DFT results

| formula | space group | case | lab value | method | remark | result |
|---|---|---|---|---|---|---|
| SnZnZrAg | Pmmm, #47 | - | - | r²SCAN | - | density of states within about 0.2 eV of the Fermi level 0.320 states/eV per atom; mean Fermi velocity 6.835 10⁵ m/s; Drude plasma energy (mean over directions) 4.793 eV; resistivity times mean free path, ρλ (mean over directions) 16.11 10⁻¹⁶ Ω m² |
| La2CuSi | Pmmm | on the lattice of La2AgSi | - | MS-B86bl | - | density of states within about 0.2 eV of the Fermi level 0.743 states/eV per atom; mean Fermi velocity 3.372 10⁵ m/s |
| In2Rh3Ti | P4/mmm, #123 | - | - | TM | - | density of states within about 0.2 eV of the Fermi level 0.475 states/eV per atom |
| AlY3O | Pm-3m, #221 | - | - | r²SCAN | - | density of states within about 0.2 eV of the Fermi level 0.579 states/eV per atom; Drude plasma energy (mean over directions) 3.988 eV; resistivity times mean free path, ρλ (mean over directions) 14.90 10⁻¹⁶ Ω m² |
| AgLaSb | I4_1md, #109 | - | - | PBEsol | - | density of states within about 0.2 eV of the Fermi level 0.664 states/eV per atom; Drude plasma energy (mean over directions) 2.614 eV; Drude plasma energy (in the basal plane) 2.855 eV; Drude plasma energy (along c) 2.047 eV; resistivity times mean free path, ρλ (mean over directions) 23.55 10⁻¹⁶ Ω m²; resistivity times mean free path, ρλ (in the basal plane) 19.68 10⁻¹⁶ Ω m² |
| Ga2ZnAg2 | P-3m1, #164 | - | - | HSE06 | - | density of states within about 0.2 eV of the Fermi level 0.191 states/eV per atom |
| In5NAs3Sb | R3m | at 2 GPa | - | r²SCAN | - | density of states within about 0.2 eV of the Fermi level 0.082 states/eV per atom |
| IrB | Immm | - | - | PBEsol | - | density of states within about 0.2 eV of the Fermi level 0.384 states/eV per atom; mean Fermi velocity 5.048 10⁵ m/s; Drude plasma energy (mean over directions) 5.618 eV; resistivity times mean free path, ρλ (mean over directions) 10.03 10⁻¹⁶ Ω m² |
| AlLa3S | Pm-3m, #221 | - | - | PBEsol | - | density of states within about 0.2 eV of the Fermi level 0.632 states/eV per atom; shear modulus (Hill average) 28.12 GPa; Young's modulus (Hill average) 72.47 GPa; elastic constant C11 145.9 GPa; elastic constant C12 12.78 GPa; elastic constant C44 14.40 GPa |
| NiCoLaAs2 | I-4m2, #119 | -3% uniaxial strain along [001], other dimensions held | - | HSE06 | - | density of states within about 0.2 eV of the Fermi level 0.368 states/eV per atom; spin polarisation near the Fermi level 1.13 %; largest spin moment on one atom 1.836 μB |
| KS8 | I4/mmm, #139 | - | - | LDA | - | density of states within about 0.2 eV of the Fermi level 0.466 states/eV per atom |
| ZrWGe2 | P-6m2, #187 | on the lattice of WTiGe2 | - | r²SCAN | doubtful | density of states within about 0.2 eV of the Fermi level 0.492 states/eV per atom |
| NiB | Cmcm, #63 | +3% shear strain between [010] and [100] | - | PBEsol | - | density of states within about 0.2 eV of the Fermi level 0.287 states/eV per atom; mean Fermi velocity 4.544 10⁵ m/s; energy relative to the unstrained cell 3.064 meV/atom; shear stress 4.184 GPa |
| IrRuSc2 | P4/mmm, #123 | - | - | OFR2 | - | density of states within about 0.2 eV of the Fermi level 0.421 states/eV per atom; mean Fermi velocity 6.395 10⁵ m/s |
| Pt2Mg2Ca | I4/mmm, #139 | - | - | vdW-DF2 | - | density of states within about 0.2 eV of the Fermi level 0.365 states/eV per atom |
| ordered Mg0.5Cd0.5PtIn | P-4m2, #115 | -2% biaxial strain in the (001) plane | - | HSEsol | - | density of states within about 0.2 eV of the Fermi level 0.414 states/eV per atom; mean in-plane stress, positive in tension -0.714 GPa |
| GaAg2Y3 | P4/mmm, #123 | - | - | HSE06 | - | density of states within about 0.2 eV of the Fermi level 0.462 states/eV per atom; shear modulus (Hill average) 35.99 GPa; Young's modulus (Hill average) 91.64 GPa; elastic constant C11 103.4 GPa; elastic constant C12 46.95 GPa; elastic constant C13 49.30 GPa |
| W3Ti2 | R-3m, #166 | +3% biaxial strain in the (0001) plane, other dimensions held | - | LDA | - | density of states within about 0.2 eV of the Fermi level 1.200 states/eV per atom; energy relative to the unstrained cell 41.35 meV/atom; mean in-plane stress, positive in tension 13.97 GPa |
| Hf2S | P-3m1, #164 | - | - | r2SCAN+SOC | - | density of states within about 0.2 eV of the Fermi level 0.247 states/eV per atom; mean Fermi velocity 4.981 10⁵ m/s |
| Hf2WIn | P4/mmm | - | - | optB88-vdW | - | density of states within about 0.2 eV of the Fermi level 0.528 states/eV per atom; mean Fermi velocity 4.466 10⁵ m/s |
| Al2ZnAuY | I4mm, #107 | on the lattice of YCuZnAl2 | - | r2SCAN+SOC | - | density of states within about 0.2 eV of the Fermi level 0.324 states/eV per atom |
| ordered Ba0.5Sr0.5 | P6_3/mmc, #194 | - | - | HISS+SOC | - | density of states within about 0.2 eV of the Fermi level 1.185 states/eV per atom |
| HfZrCSe | R3m | on the lattice of HfZrCS | - | HSE06 | - | density of states within about 0.2 eV of the Fermi level 0.070 states/eV per atom |
| Al2In3N4As | R3m, #160 | -3% biaxial strain in the (10-10) plane | - | PBEsol | - | density of states within about 0.2 eV of the Fermi level 0.058 states/eV per atom; energy relative to the unstrained cell 19.35 meV/atom; mean in-plane stress, positive in tension -6.383 GPa |
| TiSnSe2Te2 | C2/m | - | - | optB88-vdW | - | density of states within about 0.2 eV of the Fermi level 0.475 states/eV per atom |
| Hf2Ti2CN3 | Pmmm | on the lattice of Hf2Zr2CN3 | - | rev-vdW-DF2 | - | density of states within about 0.2 eV of the Fermi level 0.391 states/eV per atom |
| Ir3Ru | P-6m2, #187 | - | - | r²SCAN | - | density of states within about 0.2 eV of the Fermi level 1.011 states/eV per atom; mean Fermi velocity 5.181 10⁵ m/s |
| NiNb | P4/mmm, #123 | - | - | r²SCAN | - | density of states within about 0.2 eV of the Fermi level 0.883 states/eV per atom; mean Fermi velocity 4.545 10⁵ m/s |
| Fe3Ge | Fm-3m, #225 | - | Fe3Ge (Pm-3m): ordered moment 2.2 μB (for Fe, magnetization and Mossbauer spectroscopy) | PBEsol | - | density of states within about 0.2 eV of the Fermi level 0.760 states/eV per atom; mean Fermi velocity 2.700 10⁵ m/s; spin polarisation near the Fermi level -19.05 %; largest spin moment on one atom 2.564 μB |
| CaAu2P | Cm | - | - | r²SCAN | - | density of states within about 0.2 eV of the Fermi level 0.415 states/eV per atom; mean Fermi velocity 4.517 10⁵ m/s; Drude plasma energy (mean over directions) 3.492 eV; resistivity times mean free path, ρλ (mean over directions) 20.69 10⁻¹⁶ Ω m² |
| V2HfC3 | P-3m1, #164 | - | - | LAK | - | density of states within about 0.2 eV of the Fermi level 0.347 states/eV per atom |
| NiRh2V | P4/mmm, #123 | - | - | HSE06 | - | density of states within about 0.2 eV of the Fermi level 0.742 states/eV per atom; mean Fermi velocity 3.303 10⁵ m/s; shear modulus (Hill average) 118.3 GPa; Young's modulus (Hill average) 309.8 GPa; elastic constant C11 385.1 GPa; elastic constant C12 217.7 GPa |